Computed values

Task: estimate the PBE+U result for ferric vanadate-II.
Answer: maximum atom-resolved spin moment 4.310 μ_B
As measured, FeVO4 (P-1) has an ordered moment of 4.51 μB (for Fe, the largest of three sites, along the ellipse's major axis, at 2 K, by neutron diffraction).

Task: estimate the PBE+U result for MoZrCuO6 (#102).
Answer: maximum atom-resolved spin moment 0.676 μ_B

Task: estimate the GGA-PBEsol result for AlFeLa2O6 (#225) (remark: doubtful).
Answer: maximum atom-resolved spin moment 3.752 μ_B

Q: What does HSEsol give for NiFeBa4O8 (#7) (+1.5% biaxial strain in the (001) plane)?
A: The maximum atom-resolved spin moment is 2.968 μ_B.

Q: What does PBE+U give for LiPbNiF6 (P-31c)?
A: The maximum atom-resolved spin moment is 1.800 μ_B.

Q: What does GGA-PBEsol give for AlMnLa2O6 (#123) (at 5 GPa)?
A: The maximum atom-resolved spin moment is 2.793 μ_B.

Q: What does r²SCAN give for TlHgGd (#194)?
A: The maximum atom-resolved spin moment is 6.999 μ_B.

Task: estimate the GGA-PBE result for NiCdO2 (#166) (+1.2% biaxial strain in the (0001) plane).
Answer: maximum atom-resolved spin moment 1.508 μ_B, total energy per atom referenced to zero strain 1.950 meV atom⁻¹ and average in-plane stress (tensile positive) 2.417 GPa

Q: What does PBE0 give for Na2FeO3 (Cmc21) (+1% biaxial strain in the (001) plane, other dimensions held)?
A: The maximum atom-resolved spin moment is 3.293 μ_B.

Q: What does GGA-PBEsol give for NiMnF4 (#65) (+2.25% biaxial strain in the (100) plane, other dimensions held)?
A: The maximum atom-resolved spin moment is 4.439 μ_B, the total energy per atom referenced to zero strain is 8.919 meV atom⁻¹ and the average in-plane stress (tensile positive) is 5.881 GPa.

Task: estimate the GGA-PBE result for V3TaO8 (#65) (+1.6% biaxial strain in the (100) plane).
Answer: maximum atom-resolved spin moment 1.329 μ_B

Task: estimate the r²SCAN result for PdHg3Mn4 (#229).
Answer: maximum atom-resolved spin moment 3.986 μ_B

Q: What does PBEsol0 give for CrBr2 (C2/m) (at 1.5 GPa) (remark: not the ground state)?
A: The maximum atom-resolved spin moment is 3.799 μ_B.

Task: estimate the PBE+D3(BJ)+U result for In2EuAs2 (#194) (+2% uniaxial strain along [1-100]).
Answer: maximum atom-resolved spin moment 6.729 μ_B

Task: estimate the PBE+U result for CrNa2O2F (#164).
Answer: maximum atom-resolved spin moment 2.990 μ_B

Q: What does GGA-PBEsol give for LFP (LiFePO4) (#82) (spins alternating (001) planes)?
A: The maximum atom-resolved spin moment is 3.456 μ_B and the relative energy vs. the run started from ferromagnetic order is -11.33 meV per Fe atom.
Experimentally, LiFePO4 (olivine, Pnma) has an ordered moment of 3.93 μB (single crystal, for Fe, 10 K, single-crystal neutron diffraction).